| Compound | Symmetry | System | Theory | Remark | Result | measured |
|---|---|---|---|---|---|---|
| MnCuZnAl | P4mm, no. 99 | shear strain of +3.38% between the [100] and [001] directions | MS2 | - | average DOS within approximately ±0.4 eV of the Fermi level 0.409 states/eV per atom; degree of spin polarisation around E_F -22.18 %; maximum spin magnetic moment on a single atom 2.969 μB | - |
| arsenopyrite-type cobalt diantimonide | - | -0.5% uniaxial deformation along [100] | PET-MAD-S 1.6 (machine-learned potential) | - | total energy per atom referenced to zero strain 0.262 meV/atom; uniaxial normal stress (compression negative) -0.837 GPa | - |
| TiNi5 | F-43m, no. 216 | - | EAM (force field) | - | min. optical phonon freq. at Γ (imag. as negative) 29.05 cm-1 | - |
| Mg2Mn2N | P4/mmm, no. 123 | +0.5% uniaxial deformation along [100] | PBE | not the ground state | magnetization M 0.90 μB per atom | - |
| Cr3TiSi4 | R3, no. 146 | - | MACE-MPA-0 (machine-learned potential) | - | min. optical phonon freq. at Γ (imag. as negative) 148.9 cm-1 | - |
| Mg3ZnF8 | Cmmm, no. 65 | - | HSE06@PBE | - | calculated energy band gap 8.14 eV | - |
| CdZnSc4O8 | F-43m | - | MACE-MPA-0+D3(BJ) (machine-learned potential) | - | cell volume per atom 12.5 Å³/atom | - |
| Sn2SSe | R-3m, no. 166 | - | PBEsol | - | crystallographic density D_x 5.792 g/cc; ⟨d_NN⟩ 2.903 Å; a 4.137 Å; c 20.22 Å; Sn-site bond length averaged over the 6 nearest neighbours 2.924 Å | - |
| CaMg2Mn2O7 | Cmc21, no. 36 | - | PBE+U | - | a 17.95 Å; b 5.176 Å; c 5.368 Å | - |
| HfW2NbC4 | Pmm2, no. 25 | - | PBEsol | - | average DOS within approximately ±0.2 eV of the Fermi level 0.617 states/eV per atom | - |
| InGa3PAs3 | Pmm2, no. 25 | - | PET-OMAD-S (machine-learned potential) | - | cell volume per atom 23.3 Å³/atom | - |
| Hf4C3N | Pm-3m | +2.4% biaxial strain in the (001) plane | PBEsol | - | average DOS within approximately ±0.2 eV of the Fermi level 0.184 states/eV per atom | - |
| GeSnO2 | P4mm, no. 99 | - | rev-vdW-DF2 | - | Hill-averaged shear modulus G_H 23.48 GPa; E_VRH 59.72 GPa; elastic constant C11 101.3 GPa; elastic constant C12 96.96 GPa; elastic constant C13 12.00 GPa | - |
| cobalt(II) selenide | P63/mmc, no. 194 | - | PBEsol | - | a 3.551 Å; c 5.104 Å; crystallographic density D_x 8.218 g/cc; ⟨d_NN⟩ 2.415 Å; shortest Se–neighbor distance in the first coordination shell 2.415 Å; maximum first-shell bond length around selenium 2.415 Å | a = 3.59, c = 5.27 Å (NiAs type), density 7.65 g/cm³ (hexagonal, 298 K) |
| HgZnS2 | P3m1 | +1.6% uniaxial strain along [0001], other dimensions held | PET-MAD-S 1.6 (machine-learned potential) | - | min. optical phonon freq. at Γ (imag. as negative) 39.53 cm-1 | - |
| TiSi2O6 | C222, no. 21 | - | RPBE+U | - | hole effective mass m_h* harmonically averaged over directions 2.215 m₀ | - |
| InGaAl2O6 | R3, no. 146 | ordered, space group R3, 62% unlike pairs | SevenNet-l3i5 (machine-learned potential) | - | cell volume per atom 10.1 Å³/atom | - |
| lead(II) oxide | - | isolated sheet | PBE | - | a 4.029 Å; ⟨d_NN⟩ 2.344 Å; thickness excluding van der Waals radii 2.397 Å; shortest O–neighbor distance in the first coordination shell 2.344 Å; maximum first-shell bond length around oxygen 2.344 Å | - |
| Zn4SSe3 | Cm, no. 8 | ordered, space group Cm, 46% unlike pairs | PBEsol | doubtful: it relaxed to a cell whose proportions differ from the given one's by over 8% | cell volume per atom 21.5 Å³/atom | - |
| TiTaFe2 | Fm-3m | - | PBE | - | average DOS within approximately ±0.2 eV of the Fermi level 0.774 states/eV per atom; average Fermi velocity 3.523 10⁵ m/s; degree of spin polarisation around E_F 63.78 %; maximum spin magnetic moment on a single atom 0.653 μB | - |
| CaSrTi2O6 | Amm2 | -3% biaxial strain in the (001) plane, other dimensions held | LDA | - | calculated energy band gap 1.95 eV | - |
| PdCoOSe | R3m, no. 160 | - | vdW-DF-C09 | - | cell volume per atom 13.9 Å³/atom | - |
| Cs3Rb | Fm-3m, no. 225 | - | r2SCAN | - | average DOS within approximately ±0.2 eV of the Fermi level 0.991 states/eV per atom; average Fermi velocity 4.707 10⁵ m/s | - |
| La2O2Se | P-3m1 | +1% uniaxial strain along [0001] | PBEsol | - | cell volume per atom 20.3 Å³/atom | unstrained La2O2Se (P-3m1): volume 20.44 Å³/atom (diffraction) |